| Formula | Space group | measured | Functional | Cell volume per atom [Å³/atom] |
|---|---|---|---|---|
| trigonal Cs2Sr4Te5 | P-3m1, trigonal | - | r2SCAN+rVV10 | 41 |
| orthorhombic Ti2AuB | Cmcm, orthorhombic | - | r2SCAN meta-GGA | 14 |
| bixbyite aluminum oxide | Ia-3, cubic | Al2O3 (R-3c): volume = 8.47 Å³/atom (diffraction) | r2SCAN meta-GGA | 9 |
| NaSc3Ga4Hf2N10 | R3m | - | r2SCAN meta-GGA | 12 |
| KNa7GdGa5Ge6O24(BH4)2 | P1 | - | r2SCAN meta-GGA | 15 |
| orthorhombic La17ScZn17GeSi18 | Pmm2, orthorhombic | - | DFT-LDA | 21 |
| monoclinic TiNb5C4 | C2/m, monoclinic | - | r2SCAN meta-GGA | 13 |
| orthorhombic WNiBe | Ama2, orthorhombic | - | r2SCAN meta-GGA | 11 |
| trigonal NaLi8Sb3 | P-3m1, trigonal | - | optB86b-vdW | 18 |
| rhombohedral NaLiTiCl6 | R-3, rhombohedral | - | r2SCAN+rVV10 | 22 |
| orthorhombic FeIrO4 | Cmmm, orthorhombic | - | r2SCAN meta-GGA | 10 |
| trigonal Ge5Te2 | P-3m1, trigonal | - | r2SCAN+rVV10 | 26 |
| Hf2AlN MAX phase | - | - | r2SCAN meta-GGA | 16 |
| triclinic Au8GeAs15 | P1, triclinic | - | r2SCAN meta-GGA | 23 |
| Mg12Zn3GaSe16 | R3m | - | HSEsol | 25 |
| CdAl2SnAs4 | I-4 | - | r2SCAN meta-GGA | 25 |
| monoclinic CuMgSi3N5 | Cc, monoclinic | - | r2SCAN+rVV10 | 10 |
| tetragonal MgRh2Ga | P4/mmm, tetragonal | - | r2SCAN meta-GGA | 14 |
| Cd2Zn2Ta2O9 | P-3c1 | - | r2SCAN meta-GGA | 12 |
| Ca3C16I2 | R-3m | - | r2SCAN+rVV10 | 15 |
| rhombohedral Mg18GeSe6S13 | R-3, rhombohedral | - | r2SCAN+rVV10 | 18 |
| cubic Ta3PtGe2C | Fd-3m, cubic | - | r2SCAN meta-GGA | 15 |
| monoclinic BiIn3S6 | C2/m, monoclinic | - | r2SCAN+rVV10 | 24 |
| Pt3CuAg5 | Cmcm | - | r2SCAN+rVV10 | 16 |